compound, space group, system, lab value, theory, remark, result
YTa2Ru3, P4/mmm, -, -, DFT (r2SCAN), -, B_0 186 GPa
SmZnAsO, P4/nmm, -, band gap = 1.9 eV (optical), hybrid DFT (HSE06), 4f levels left out, computed smallest valence-to-conduction band separation at the same k-point 1.77 eV; computed SOC-corrected band gap 1.66 eV
NaCaTiTaO6, Pc, -, -, hybrid DFT (HSE06), -, largest eigenvalue of the κ_l tensor at 300 K (HSE06 + BTE) 3.16 W m⁻¹ K⁻¹
Rb2Hg3Sn2S8, P21/c, -, Rb2Hg3Sn2S8 (monoclinic): band gap = 2.4 eV, hybrid DFT (HSE06), -, computed energy gap 2.74 eV
Sr2Sn, Pnma, (001) surface, -, DFT (r2SCAN), -, surface energy γ 0.57 J m-2
Ca2Hf7O16, R-3, "temperature: 300, mass of: Ca, mass: 87.6", -, "Boltzmann equation in r²SCAN, with Ca's mass set to 87.6", -, "average lattice thermal conductivity at 300 K (BTE, r2SCAN) with the atomic mass of one element changed 4.65 W m⁻¹ K⁻¹; lattice thermal conductivity along the most conductive direction at 300 K (BTE, r2SCAN, atomic mass of one element changed) 4.69 W m⁻¹ K⁻¹; smallest principal component of the lattice thermal conductivity tensor at 300 K from the Boltzmann transport equation with r²SCAN and a modified mass for one element 4.63 W m⁻¹ K⁻¹; r2SCAN-BTE phonon thermal conductivity anisotropy factor (highest/lowest direction) at 300 K after changing the atomic mass of one element 1.01; isotopically pure average lattice thermal conductivity at 300 K (r2SCAN, BTE, one element's mass changed) 4.66 W m⁻¹ K⁻¹; mean relative phonon linewidth at 300 K (BTE, r2SCAN, one element's mass changed) 2.86 %"
CuHg2GaTe4, I-42m, -, -, hybrid DFT (HSE06), -, computed smallest valence-to-conduction band separation at the same k-point 0.59 eV
Nb2CAs MAX phase, -, -, "band gap = 0 eV (a metal, no gap)", r²SCAN+rVV10, -, computed energy gap 0.00 eV
LiLa2FeO6, R-3, -, -, "r²SCAN, with HSE06's ε∞", -, highest zone-centre phonon wavenumber with the longitudinal-optical (LO) correction 702 cm-1; zero-frequency birefringence 0.702
ScHf2N3, P-3m1, -, -, "Eliashberg theory (on r²SCAN's linear response, with PBEsol's spin-orbit correction)", -, "clean-limit coherence length (r2SCAN, with any SOC correction) 185 nm; λ_ep⟨(ħω)²⟩ in r²SCAN, including any correction for spin–orbit coupling 1018 meV²; ω_log 29.6 meV"
Fe3NiP2, P-62m, -, -, DFT (r2SCAN), -, volume per atom 11.0 Å3/atom
Ti4GeN2, Cmcm, (130)-oriented surface, -, DFT (r2SCAN), -, surface energy γ 1.57 J m-2
Cu2ZnSiTe4, I-4, -, -, HSEsol, -, ΔH_f -0.30 eV atom⁻¹
hexagonal Ge2Sb2Te5, P-3m1, -, "bulk modulus = 44 GPa (trigonal, Birch-Murnaghan fit)", r²SCAN+rVV10, -, B_0 33 GPa
Zr4Zn2O, C2/m, (100)-oriented surface, -, DFT (r2SCAN), -, electron work function 3.86 eV
BiScTe3, R3m, -, -, HSE06+D3, -, net spin moment 0.00 μ_B/atom
ThCr2Si2-type LaCo2Si2, I4/mmm, -, -, DFT (r2SCAN), -, B_0 110 GPa
Mg6Cu16Si7, Fm-3m, -, -, DFT (r2SCAN), -, shear modulus G 65 GPa; Young's modulus 165 GPa
GaS2, P-1, -, -, DFT (r2SCAN), -, ΔH_f -0.56 eV atom⁻¹
RbO3, P21/c, -, -, DFT (r2SCAN), -, largest atomic magnetic moment 0.29 μB; saturation magnetisation μ_0M_s 0.00 T; energy of the lowest non-ferromagnetic order relative to the ferromagnetic state -1 meV per magnetic atom
La4O4SeS2, Amm2, -, -, DFT (r2SCAN), -, optical dielectric constant calculated with r2SCAN 5.62
Ca3Pd2Zn9, Immm, -, -, DFT (r2SCAN), -, "r2SCAN resistivity of a square wire of width 8 nm at 300 K, including any spin-orbit correction 28.3 μΩ cm; τ_Drude (300 K, r2SCAN, SOC-corrected where applicable) 9.0 fs; r2SCAN Ziman electron-phonon resistivity at 77 K, SOC-corrected where applicable 4.37 μΩ cm; r2SCAN plasma energy including any spin-orbit correction 4.85 eV; temperature coefficient of the phonon-limited resistivity at 300 K (r2SCAN, with any spin-orbit correction) 0.350 % per K; ρ_max/ρ_min over crystal directions 1.83"
BeSiAsP, Cc, "element: Be, hole: whole", -, "r²SCAN, with a whole hole", -, Be K-edge energy at the first inflection point (full core hole) 113.9 eV; position of the first Be K-edge XANES peak (full core hole) 115.7 eV; σ_abs at the first Be K-edge XAS peak (FCH) 5.490 Mb; photon energy of the most intense Be 1s NEXAFS resonance with a full core hole 115.7 eV
NdRu2B2, Fddd, -, -, DFT (r2SCAN), -, crystallographic density D_x 8.26 g/cm^3; signed distance to the hull of all other phases (positive above) -61 meV/atom; D(E_F) 0.39 per eV per atom
Li2SrZn2Si2, R-3m, -, -, DFT (r2SCAN), -, crystallographic density D_x 3.70 g/cm^3; signed distance to the hull of all other phases (positive above) 124 meV/atom; crystal binding energy relative to isolated atoms 2.76 eV atom⁻¹; D(E_F) 0.13 per eV per atom
NaPdF3, Pnma, -, -, DFT (r2SCAN), -, net spin moment 0.00 μ_B/atom
Sr4Ir3C5, C2/m, -, -, DFT (r2SCAN), -, "minimum plasma energy over polarizations 0.33 eV; principal plasma energy ratio ħω_p,mid/ħω_p,max 0.61; flat-surface solar absorptance 61 %; light transmittance τ_v of a layer of thickness 200 nm under daylight illumination 0.00 %; localised surface plasmon Q factor (−ε_1/ε_2) for 555 nm light 0.00; reflectivity R(λ = 555 nm) 33 %"
cubic BaNbO3, -, -, -, DFT (r2SCAN), -, "r2SCAN resistivity of a square wire of width 8 nm at 300 K, including any spin-orbit correction 20.6 μΩ cm; τ_Drude (300 K, r2SCAN, SOC-corrected where applicable) 22.6 fs; r2SCAN Ziman electron-phonon resistivity at 77 K, SOC-corrected where applicable 0.51 μΩ cm; r2SCAN plasma energy including any spin-orbit correction 4.67 eV; temperature coefficient of the phonon-limited resistivity at 300 K (r2SCAN, with any spin-orbit correction) 0.504 % per K; ratio of worst-direction to best-direction resistivity in r2SCAN, after any SOC correction 1.00"
CdGa4Sb4Se, R3m, -, -, hybrid DFT (HSE06), -, computed energy gap 0.57 eV
ordered In0.5Al0.5Sb, P-4m2, -, -, strained cells' stresses (r²SCAN+rVV10), -, longitudinal modulus used as AMSET input 87 GPa
LuPd3, Pm-3m, -, -, "Ziman's formula (on r²SCAN's electron-phonon coupling, with PBEsol's spin-orbit correction)", -, "temperature coefficient of the phonon-limited resistivity at 300 K (r2SCAN, with any spin-orbit correction) 0.349 % per K"
La2Sc2O, P4/mmm, -, -, r²SCAN+rVV10, -, B_0 63 GPa